Computed values

formula  symmetry  method  remark  B/G  longitudinal elastic wave velocity (v_l) [km/s]  transverse speed of sound [km/s]  Debye velocity [km/s]  Debye temperature T_D [K]  κ_L,min [W m⁻¹ K⁻¹]  experiment
La2Cu4GaAl3  P-4m2  r2SCAN meta-GGA  metallic, and in good metals electrons carry most of the heat  3.14  4.57  2.16  2.43  273  0.70  -
Sr2Ir(OH)8  P21/c  r2SCAN meta-GGA  -  1.96  4.67  2.58  2.87  403  1.2  -
LaCo3Cr4O12  Im-3, No. 204  r2SCAN+U  -  2.07  7.80  4.23  4.72  653  2.0  -
La11Ni4In9  Cmmm  r2SCAN meta-GGA  metallic, and in good metals electrons carry most of the heat  1.98  3.58  1.97  2.19  217  0.46  -
BaMgInGe2  I-4m2, No. 119  r2SCAN meta-GGA  metallic, and in good metals electrons carry most of the heat  1.85  3.89  2.18  2.42  245  0.53  -
alpha-PbO2-type SnO2  -  r2SCAN meta-GGA  -  2.19  6.77  3.61  4.03  526  1.5  SnO2 (P42/mnm): mean speed of sound 4.184 km/s (polycrystal, ultrasonic); SnO2 (rutile, P42/mnm): longitudinal speed of sound 7.062 km/s (298 K, Hill average from single-crystal constants, ultrasonic pulse), transverse speed of sound 3.84 km/s, Debye temperature 563 K
NbVWRu  F-43m, No. 216  r2SCAN meta-GGA  metallic, and in good metals electrons carry most of the heat  2.20  5.88  3.13  3.50  421  1.1  -
Sr2Ni9Ga  Cmmm, No. 65  r2SCAN meta-GGA  metallic, and in good metals electrons carry most of the heat  2.16  5.18  2.77  3.10  379  1.0  -
Ba2PdScO6  Fm-3m, No. 225  r2SCAN meta-GGA  metallic, and in good metals electrons carry most of the heat  1.71  6.46  3.70  4.11  514  1.4  -
MgSn2O3  Pnma, No. 62  r2SCAN meta-GGA  -  1.55  4.23  2.49  2.76  329  0.82  -
Ba2MgGa  Cmcm  r2SCAN meta-GGA  metallic, and in good metals electrons carry most of the heat  1.71  3.09  1.78  1.97  179  0.34  -
HfIrPtZn  I-4m2, No. 119  r2SCAN meta-GGA  metallic, and in good metals electrons carry most of the heat  2.56  4.44  2.25  2.52  300  0.79  -
Sr2Au4GaSi3  P-4m2, No. 115  r2SCAN meta-GGA  metallic, and in good metals electrons carry most of the heat  2.33  3.95  2.06  2.31  252  0.61  -
CaIr3Si7  R-3c, No. 167  r2SCAN meta-GGA  metallic, and in good metals electrons carry most of the heat  1.76  6.21  3.53  3.93  472  1.2  -
C14H13NO6Zn  P-1, No. 2  r2SCAN+rVV10  -  2.53  4.78  2.43  2.73  386  1.2  -
Zr2Ni2Zn3  C2/m, No. 12  r2SCAN meta-GGA  metallic, and in good metals electrons carry most of the heat  2.38  5.24  2.72  3.05  366  0.97  -
BaPdAl9  P63/mmc, No. 194  r2SCAN meta-GGA  metallic, and in good metals electrons carry most of the heat  1.94  5.73  3.17  3.53  393  0.94  -
Mg(HSeO3)2·4H2O  C2/c  r2SCAN+rVV10  -  3.05  4.37  2.09  2.35  322  1.0  -
La3ZrAs4  Cmmm, No. 65  r2SCAN+rVV10  metallic, and in good metals electrons carry most of the heat  1.64  4.90  2.84  3.16  315  0.66  -
Sc3ZrSn  P21/m, No. 11  r2SCAN meta-GGA  metallic, and in good metals electrons carry most of the heat  1.83  5.11  2.87  3.20  335  0.75  -
HoPt2Si2  P4/nmm, No. 129  r2SCAN meta-GGA  metallic, and in good metals electrons carry most of the heat  5.06  4.24  1.68  1.90  220  0.64  -
Li3TbBi2  P-3m1, No. 164  r2SCAN meta-GGA  metallic, and in good metals electrons carry most of the heat  1.30  3.41  2.10  2.32  244  0.53  -
phenacite-type Li2MoO4  -  r2SCAN meta-GGA  -  2.58  4.82  2.44  2.73  342  0.95  -
mazorite (Ba3(PO4)2)  -  r2SCAN meta-GGA  -  2.15  4.99  2.67  2.99  363  0.96  -
MoCr2Si6  C222, No. 21  r2SCAN meta-GGA  -  1.28  8.88  5.49  6.06  783  2.1  -
TbPtGa  Pnma, No. 62  r2SCAN meta-GGA  metallic, and in good metals electrons carry most of the heat  3.70  3.73  1.66  1.87  207  0.54  -
delafossite SmCuO2  -  r2SCAN meta-GGA  -  3.92  5.15  2.25  2.54  297  0.83  -
ZrMoO5  C2/c, No. 15  r2SCAN meta-GGA  -  1.28  4.43  2.74  3.02  353  0.85  -
MgTeO3  Pnma  r2SCAN meta-GGA  -  1.48  5.71  3.40  3.77  488  1.3  -
Y3Mg3PdCuAl  P-6, No. 174  r2SCAN meta-GGA  metallic, and in good metals electrons carry most of the heat  2.43  4.76  2.45  2.74  290  0.68  -
MgV4O8  Cm, No. 8  r2SCAN+U  -  2.29  7.41  3.89  4.35  574  1.7  -
V4Pt2CN  P-3m1  r2SCAN meta-GGA  metallic, and in good metals electrons carry most of the heat  2.02  6.12  3.34  3.73  490  1.4  -